First-principles data

| Formula | Symmetry | System | measured | Theory | Remark | Result |
|---|---|---|---|---|---|---|
| Sn2SSe3 | P-3m1 | +1.5% biaxial strain in the (0001) plane | - | PBE+D3(BJ) | - | calculated smallest direct gap 0.576 eV |
| ZnN2H4Se | P2_1 | on the lattice of ZnN2H4Te | - | PET-OMAD-S (machine-learned potential) | - | lowest optical phonon at the zone centre (negative if imaginary) 53.82 cm⁻¹ |
| W3Re | P2/m | - | - | DFT (PBEsol) | - | bulk modulus 339 GPa |
| Cd2ZrSiO6 | Fm-3m | - | - | MACE-MPA-0 (machine-learned potential) | - | lowest optical phonon at the zone centre (negative if imaginary) -243.1 cm⁻¹ |
| ScIn2GaO6 | R3 | +1.5% biaxial strain in the (0001) plane, other dimensions held | - | DFT (PBEsol) | - | mean electron effective mass 0.26 m_e |
| Hf2ZrS6 | C2/m | +1% biaxial strain in the (001) plane, other dimensions held | - | DFT-LDA | - | hole mass (harmonic mean over directions) 0.648 m_e |
| alpha-quartz SiO2 | P3221 | -2% uniaxial strain along [0001] | unstrained SiO2 (P3221): volume 12.56 Å³/atom (diffraction) | WC | - | volume 12.8 Å³/atom |
| Cs2SnBrClI4 | I4mm | +3% biaxial strain in the (001) plane, other dimensions held | - | HSE03 | - | calculated band gap 1.36 eV |
| BaAg2Al | R-3m | - | - | DFT (PBEsol) | - | density 6.056 g/cm³; mean distance to the nearest neighbour 2.849 Å; lattice constant a 4.579 Å; lattice constant c 17.21 Å; mean distance from the Al site to its 6 nearest neighbours 2.686 Å |
| fcc rhodium | - | - | bulk modulus 271.96 GPa | DFT (PBE) | - | bulk modulus 258 GPa |
| ScAlN2 | P3m1 | - | - | SevenNet-l3i5 (machine-learned potential) | - | volume 12.6 Å³/atom |
| tantalum pentoxide (Ta2O5) | Cmmm | -1% uniaxial strain along [010] | - | DFT (PBE) | without LO-TO splitting | highest zone-center phonon frequency 844 cm-1 |